{"formula": "orthorhombic Cd₄HgMg₂Te₈Zn", "sg": "Imm2", "case": "ε_biax = +1% in the (001) plane", "xc": "DFT (PBE)", "lattice constant a [Å]": 9.342, "lattice constant b [Å]": 9.348, "lattice constant c [Å]": 12.90, "density [g/cm³]": 5.263, "mean distance to the nearest neighbour [Å]": 2.799, "shortest distance from Te to its first shell of neighbours [Å]": 2.725}
{"formula": "Mo2SSe3", "case": "sheet, +2% uniaxial strain in its plane, at right angles to a shortest lattice vector, other dimensions held", "xc": "PBE+rVV10L", "theoretical smallest direct gap [eV]": 1.441}
{"formula": "trigonal Bi₂GeSb₂Te₇", "sg": "P3m1", "case": "ε_biax = -2.4% in the (0001) plane", "xc": "optB88-vdW", "volume [Å³/atom]": 33.8}
{"formula": "orthorhombic ordered Ta₁.₅Nb₀.₅Se₅", "sg": "Pmm2", "xc": "DFT (PBEsol)", "density of states within about 0.4 eV of the Fermi level [states/eV per atom]": 0.456}
{"formula": "trigonal CGeSn₄", "sg": "P3m1", "xc": "vdW-DF-cx", "density of states within about 0.2 eV of the Fermi level [states/eV per atom]": 0.248}
{"formula": "trigonal HfSSe", "sg": "P3m1", "xc": "DFT-LDA", "theoretical band gap [eV]": 0.40}
{"formula": "cubic Rh₂Sb", "sg": "Fm-3m", "xc": "DFT (PBEsol)", "elastic constant C44 [GPa]": 52.17, "Poisson's ratio (Hill average)": 0.359, "longitudinal speed of sound in a polycrystal [km/s]": 5.019, "transverse speed of sound in a polycrystal [km/s]": 2.355, "elastic Debye temperature [K]": 303.0}
{"formula": "rhombohedral molybdenum disulfide", "xc": "optB88-vdW", "lowest optical phonon at the zone centre (negative if imaginary) [cm⁻¹]": 275.9}
{"formula": "CuAu-ordered In₀.₅Ga₀.₅Sb", "sg": "P-4m2", "xc": "r2SCANh", "theoretical band gap [eV]": 0.54, "lab value": "In0.5Ga0.5Sb (alloy, F-43m): band gap 0.34 eV"}
{"formula": "trigonal C₂SiTa", "sg": "P3m1", "xc": "DFT (PBE)", "density of states within about 0.2 eV of the Fermi level [states/eV per atom]": 0.284}
{"formula": "Pb3HfTi2O9", "sg": "Cm", "xc": "SevenNet-l3i5+D3(BJ) (machine-learned potential)", "energy of formation [eV/atom]": -2.45}
{"formula": "rhombohedral Cu₃ScSe₃", "sg": "R-3", "xc": "mBJ", "theoretical smallest direct gap [eV]": 1.324}
{"formula": "CsCl-type NaBr", "sg": "Pm-3m", "xc": "DFT (PBE)", "volume [Å³/atom]": 26.1, "lab value": "NaBr (Fm-3m): volume 26.65 Å³/atom (305 K, diffraction)"}
{"formula": "trigonal HfS₃SeZr", "sg": "P3m1", "case": "ε_biax = +3.6% in the (0001) plane", "xc": "DFT (PBE)", "theoretical smallest direct gap [eV]": 1.214}
{"formula": "trigonal AgCl₆Li₅", "sg": "P-3m1", "xc": "DFT (PBEsol)", "mean electron mass [m_e]": 0.72}
{"formula": "purple plague (AuAl₂)", "sg": "Fm-3m", "case": "-0.8% axial strain in the [001] direction", "xc": "DFT (PBE)", "density [g/cm³]": 7.511, "mean distance to the nearest neighbour [Å]": 2.622, "shortest distance from Al to its first shell of neighbours [Å]": 2.622, "longest distance from Al to its first shell of neighbours [Å]": 2.622, "mean transverse strain [%]": 0.322, "lab value": "unstrained AuAl2 (C1, Fm-3m): density 7.5 g/cm³"}
{"formula": "hexagonal ordered W₀.₅Mo₀.₅Te₂", "sg": "P-6m2", "xc": "rev-vdW-DF2", "volume [Å³/atom]": 25.7}
{"formula": "trigonal InN₃ScY", "sg": "P3m1", "case": "-3% axial strain in the [0001] direction", "xc": "GW (G0W0@PBE)", "theoretical band gap [eV]": 2.02}
{"formula": "cubic AsBiCa₃", "sg": "Pm-3m", "xc": "WC", "volume [Å³/atom]": 32.4}
{"formula": "orthorhombic GaLiSTe", "sg": "Aem2", "xc": "DFT (PBEsol)", "energy of formation [eV/atom]": -0.74}
{"formula": "orthorhombic Al₃Mg", "sg": "Cmmm", "case": "ε_biax = -1.5% in the (001) plane", "xc": "DFT (PBEsol)", "volume [Å³/atom]": 17.2}
{"formula": "monoclinic B₄CoFe₃", "sg": "Pm", "xc": "DFT (PBE)", "net moment [μB/atom]": 0.43}
{"formula": "rhombohedral CoIr", "sg": "R-3m", "case": "+2.4% axial strain in the [0001] direction", "xc": "MACE-MPA-0 (machine-learned potential)", "energy relative to the unstrained cell [meV/atom]": 9.003, "uniaxial stress, positive in tension [GPa]": 9.029}
{"formula": "trigonal MoN₂Zr", "sg": "P-3m1", "case": "ε_biax = -1.5% in the (0001) plane", "xc": "PET-OMAD-S (machine-learned potential)", "volume [Å³/atom]": 10.6}